Simulation summary

crystal; space group; system; observed; functional; remark; volume per atom [Å^3/atom]
cobalt monosilicide; Pnma; -; -; PBE; -; 11.7
Al10Ni3Rh2; P4/mmm; under biaxial strain of +1.5% in the (001) plane; -; PBE; -; 16.4
NbSe8W3; Pmm2; +1.2% [100] uniaxial strain; -; GFN1-xTB (tight binding); -; 18.6
AgMn3Ni2P3; Amm2; -; -; MACE-MPA-0 (machine-learned potential); -; 12.9
1T-stannic selenide; -; -; volume = 25.73 Å³/atom (diffraction); PET-OMat-S+D3(BJ) (machine-learned potential); -; 25.7
hafnium(IV) oxide; Pbcn; -; HfO2 (P21/c): volume = 11.53 Å³/atom (diffraction); r2SCAN; -; 12.3
C5V3W2; I-4m2; -; -; r2SCAN; -; 12.0
EuAuAl; Pnma; -; -; PBE+U; -; 23.4
hexagonal rhenium diboride; -; -; volume = 9.08 Å³/atom (diffraction); LAK; -; 9.2
Mo3N7W4; P-6m2; ordering with P-6m2 symmetry, 21% of pairs unlike; -; PET-OMat-S (machine-learned potential); -; 10.3
Ge3Si; P3m1; -0.75% biaxial strain in the (0001) plane; -; PET-OMat-S (machine-learned potential); -; 22.6
AsAuCa; P6_3/mmc; -; -; PBE; -; 23.1
willemite-II trisilicon tetranitride; I-43d; +3% [001] uniaxial strain; unstrained Si3N4 (P63/m): volume = 10.39 Å³/atom (150 K, diffraction); non-SCC DFTB (tight binding); -; 9.6
NbMo2S3Se3; P3m1; -; -; PBE+D3(BJ); -; 18.6
Ag2Cu7NiPt2; Pmmm; at 8 GPa; -; EAM (force field); -; 12.2
Ba4Cr2MoO12W; I4/mmm; -; -; LDA; not the ground state; 12.2
CsF6ScTl2; I4/m; at 2 GPa; -; r2SCAN; -; 19.2
MnO7Sn2Sr2; P-42_1m; -; -; PBE+U; -; 17.7
Br3Cl3K2Te; R3m; -; -; PET-OMAD-S+D3(BJ) (machine-learned potential); -; 29.0
CoCu2Ni; Pmm2; -1% [100] uniaxial strain; -; EAM (force field); -; 11.4
diamond-cubic Ge; Fd-3m; -; volume = 22.63 Å³/atom (298 K, diffraction); GFN1-xTB (tight binding); -; 24.4
TaWN2; P-6m2; -; -; PBEsol; -; 10.3
trigonal elemental selenium; -; at 1 GPa; Se (P3221) at ambient pressure: volume = 27.10 Å³/atom (diffraction); PBE; -; 26.4
monoclinic zirconium(IV) oxide; -; -; volume = 11.70 Å³/atom (diffraction); LDA; -; 11.4